compound & symmetry & system & functional & remark & result & expt. \\
\hline
rhombohedral Cd2Zn2TeSe2S & R3m & 1 + 1 superlattice & DFT-PBEsol & - & density 5.410 g/cm^3; mean distance to the closest neighbouring atom 2.489 Å; cell parameter a 4.174 Å; c 41.08 Å; mean separation ⟨d⟩ between tellurium and its 4 closest neighbors 2.638 Å; mean separation ⟨d⟩ between sulfur and its 4 closest neighbors 2.491 Å & - \\
Ag2GaAlO4 & P-3m1 & - & GW (G₀W₀@PBE) & - & theoretical bandgap energy 2.1 eV & - \\
Bi2Se3 & - & 2D form, two layers, parallel, Se over Bi & PBE+D4 & - & theoretical direct band gap 0.645 eV & - \\
orthorhombic Pd2GeSi & Pmn21 & - & DFT-PBE & - & electronic DOS in a window of about ±0.4 eV centered on the Fermi energy 0.265 states/eV per atom & - \\
NiClBr & - & 2D form, two layers, turned 180°, Cl over Ni & DFT-HSE06 & - & theoretical bandgap energy 3.1 eV & - \\
Sb2SSeTe & - & sheet, two layers, parallel, Te over S & HSE03 & doubtful: the step to a band edge, which was taken from another method's bands, may not hold here & theoretical bandgap energy 0.3 eV & - \\
VGeO4 & P-421m & 2 + 2 superlattice & DFT-PBEsol & - & maximum local spin moment 0.980 Bohr magnetons & - \\
Al2SeS & - & 2D form, two layers, turned 180°, Se over S & revPBE+D3(BJ) & - & theoretical direct band gap 2.560 eV & - \\
rhombohedral B4AsPSb2 & R3m & 2 + 2 superlattice & DFT-PBEsol & - & formation enthalpy 0.2 eV/atom & - \\
trigonal VCrMo2N4 & P-3m1 & 1 + 1 superlattice & MACE-MPA-0 (machine-learned potential) & - & mean atomic volume 9 A^3/atom & - \\
HfSeTe & - & sheet & PBE+D3(BJ) & - & formation enthalpy -1.0 eV/atom & - \\
tetragonal Y2PtAuZn2 & P4mm & 2 + 2 superlattice & r²SCAN+rVV10 & doubtful: the k-mesh, or the interpolation on it, may be too coarse & electronic DOS in a window of about ±0.4 eV centered on the Fermi energy 0.372 states/eV per atom & - \\
Co & Fm-3m & - & DFT-PBEsol & - & net spin moment 1.7 Bohr magnetons per atom & saturation moment per atom = 1.753 μB (fcc, 0 K) \\
tetragonal MoWSi4 & P4/mmm & 1 + 1 superlattice & DFT-PBEsol & - & density 8.122 g/cm^3; mean distance to the closest neighbouring atom 2.595 Å; cell parameter a 3.200 Å; c 7.828 Å; mean separation ⟨d⟩ between molybdenum and its 10 closest neighbors 2.606 Å; mean separation ⟨d⟩ between tungsten and its 10 closest neighbors 2.613 Å & - \\
orthorhombic Co6NiPd & Pmn21 & 2 + 2 superlattice & EAM (force field) & - & mean atomic volume 12 A^3/atom & - \\
orthorhombic InAlPSb & Pmm2 & - & DFT-PBE & - & formation enthalpy -0.2 eV/atom & - \\
monoclinic Fe2CoNiB4 & Pm & 1 + 1 superlattice & DFT-PBEsol & - & electronic DOS in a window of about ±0.4 eV centered on the Fermi energy 0.583 states/eV per atom; spin polarisation in the vicinity of the Fermi level -38.15 %; maximum local spin moment 0.846 Bohr magnetons & - \\
orthorhombic SnMoNi6 & Pmm2 & 1 + 1 superlattice & DFT-PBEsol & - & mean atomic volume 12 A^3/atom & - \\
monoclinic Cd4Zn2Se3S3 & Pm & 1 + 1 superlattice & rSCAN & doubtful: it includes the strain energy of another functional's geometry & formation enthalpy -0.8 eV/atom & - \\
CdI2 & - & 2D form, two layers, turned 180°, I over a deeper I & DFT-HSE06 & - & theoretical direct band gap 3.495 eV & - \\
tetragonal Sn6SiGe & P-4m2 & 1 + 1 superlattice & PET-MAD-S 1.6 (machine-learned potential) & - & elastic constant C44 28.85 GPa; Poisson's ratio (Voigt–Reuss–Hill average) 0.293; empirically predicted hardness HV 3.296 GPa; aggregate compressional wave velocity VP 3.748 km/s; shear sound speed (polycrystalline) 2.027 km/s; Debye temperature from elastic constants 212.7 K & - \\
monoclinic CaBrCl & P2/m & 1 + 1 superlattice & DFT-r2SCAN & - & directionally averaged hole effective mass (harmonic mean) 2.253 m0 & - \\
monoclinic Cd3ZnTeSSe2 & Pm & 3 + 3 superlattice & mBJ & doubtful: the cells may differ in a second way, such as a distortion that only some of them made, so their differences needn't come from the stated change & conduction-band effective mass 0.19 m0 & - \\
rhombohedral LiTaO3 & R-3c & - & DFT-PBEsol & - & mean atomic volume 11 A^3/atom & LiTaO3 (R3c): volume = 10.57 Å³/atom (293 K, diffraction) \\